compound	symmetry	case	measured	theory	remark	calculated bandgap [eV]
Cr1 Mo1	Pm-3m	-	-	WC	doubtful	0.00
Mo1 S1 Se1	Pm	-	Mo1 S1 Se1 (P3m1): band gap = 1.96 eV (film, 1 layer, 13 K, scanning tunnelling spectroscopy)	GLLB-SC	-	1.07
MgLa2TiO6	P21/c	(010) surface, 11.1 Å film	-	BLYP	-	2.91
Mo3 Sn1	P6₃/mmc	-	-	WC	-	0.00
Al1 Ga1 O3 (0001) surface	R-3	4.4 Å film	Al1 Ga1 O3 (alloy, R-3c): band gap = 6.45 eV (film, XPS energy-loss onset)	GGA-PBE	-	2.84
Ge3 Sn1 Te4	Cm	-	-	HSE06@PBE	-	0.73
Mg2SnSiN4	I-4	(100) surface, 4.7 Å film	-	HSE06@PBE	-	1.69
cubic perovskite cesium cadmium chloride	-	-	CsCdCl3 (P63/mmc): optical gap = 4.75 eV (optical absorption)	RPBE	-	1.77